According to LDA, Be$_{3}$ZnSe$_{4}$ [P-43m] has a bulk modulus of 81 GPa.

At the PBEsol level, YPd$_{2}$Sn [Fm-3m] shows a bulk modulus of 125 GPa.

At the PBEsol level, niobium phosphide [I4$_{1}$md] (pressure: 6 GPa) shows a bulk modulus of 228 GPa. In experiments on NbP (I41md) at ambient pressure, the bulk modulus is 207 GPa (synchrotron XRD in a diamond anvil cell).

At the PBEsol level, Hf$_{2}$TiZrN$_{4}$ [I-4m2] shows a bulk modulus of 278 GPa.

At the PBE level, LiZn3 [P63/mmc] shows a bulk modulus of 57 GPa.

According to PBEsol, AlBNP [P3m1] has a bulk modulus of 171 GPa.

At the PBEsol level, HfZr$_{3}$N$_{4}$ [Pm-3m] shows a bulk modulus of 275 GPa.

According to PBEsol, In2PAs [P3m1] has a bulk modulus of 60 GPa.

According to PBE, hcp zinc has a bulk modulus of 67 GPa. In experiments on it, the bulk modulus is 59.8 GPa (hcp).

At the PBE level, TiTaW$_{2}$ [P4/mmm] shows a bulk modulus of 218 GPa.

According to PBEsol, BAlN$_{2}$ [P3m1] has a bulk modulus of 252 GPa.

At the PET-OMAD-S (machine-learned potential) level, chalcopyrite silver gallium diselenide shows a bulk modulus of 57 GPa. In the lab, it shows a bulk modulus of 54.8 GPa (chalcopyrite).

At the PBEsol level, antifluorite Li2S [Fm-3m] (+4.5% shear strain between [110] and [001]) shows a bulk modulus of 42 GPa. Measurements on unstrained Li2S (Fm-3m) find a bulk modulus of 41 GPa.

According to PBEsol, matlockite (PbFCl) [P4/nmm] has a bulk modulus of 58 GPa.

According to PET-OMAD-S (machine-learned potential), Ta$_{2}$AlB$_{6}$ [R-3m] has a bulk modulus of 239 GPa.

According to PBEsol, half-Heusler TiPtGe [F-43m] (pressure: 12 GPa) has a bulk modulus of 222 GPa.